Calculated properties

According to rVV10, rutile-type CoF₂ has an elastic constant C33 of 191 GPa, an elastic constant C44 of 33.0 GPa and an elastic constant C66 of 83.8 GPa.
At the vdW-DF2 level, delta-Y₂S₃ (P2₁/m, #11) shows a lattice constant a of 10.361 Å, a lattice constant b of 4.109 Å, a lattice constant c of 18.101 Å and a cell angle β of 98.59 degrees.
According to G0W0@HSE06, NaAsS₂ (P2₁/c, #14) (geometry optimized with r2SCAN) has a computed least direct gap of 2.74 eV. In the lab, it shows a band gap of 2.23 eV.
At the rVV10 level, GdFe₃(BO₃)₄ (R32, #155) shows a volume of 10.3 Å³/atom. When GdFe3(BO3)4 (R32) is measured, the volume is 9.87 Å³/atom (297 K, diffraction).